Simulation summary

## MnCdSeTe [P3m1]
PET-OMat-S (machine-learned potential) results
bulk elastic modulus: 53 GPa

## PbSe2Zn [R-3m, No. 166]
DFT (LDA) results
bulk elastic modulus: 72 GPa

## FeSi-type RuSi [P213]
DFT (LDA) results
bulk elastic modulus: 236 GPa

## OZn [F-43m, No. 216]
DFT (LDA) results
bulk elastic modulus: 158 GPa
experiment: OZn (P63mc): bulk modulus 144 GPa

## NaNbS2 [P63/mmc, No. 194], using the NaNbSe2 cell parameters
PET-OMat-S (machine-learned potential) results
bulk elastic modulus: 41 GPa

## InLi3 [Fm-3m, No. 225], using the Li3Cd cell parameters
DFT-PBEsol results
bulk elastic modulus: 27 GPa

## NbSiC2 [P63mc]
PET-OMat-S (machine-learned potential) results
bulk elastic modulus: 184 GPa

## MgCuP [Pnma]
MACE-MPA-0 (machine-learned potential) results
bulk elastic modulus: 99 GPa

## CdHg3S3Se [Amm2, No. 38]
DFT-PBE results
bulk elastic modulus: 49 GPa

## NbO3Pb [Pm-3m, No. 221]
DFT-r2SCAN results
bulk elastic modulus: 195 GPa

## Al6As3NP2 [P31m, No. 157]
DFT-PBE results
bulk elastic modulus: 84 GPa

## TiPdSi2 [Pmn21]
PET-MAD-S 1.6 (machine-learned potential) results
bulk elastic modulus: 139 GPa

## rock-salt InN [Fm-3m, No. 225]
DFT-PBE results
bulk elastic modulus: 160 GPa
experiment: bulk modulus 163 GPa (rock-salt, high-pressure phase, zero-pressure value, energy-dispersive XRD)

## C2NbTa [Pmm2, No. 25]
MACE-MPA-0 (machine-learned potential) results
bulk elastic modulus: 316 GPa

## CdSe2Zn [P3m1, No. 156]
DFT-PBEsol results
bulk elastic modulus: 56 GPa

## H2Sr [Pnma, No. 62], using the BaH2 cell parameters
DFT-PBEsol results
bulk elastic modulus: 15 GPa
experiment: H2Sr (P63/mmc): bulk modulus 42.4 GPa (extrapolated to zero pressure from above about 7 GPa, at room temperature, by x-ray diffraction under compression, on a powder)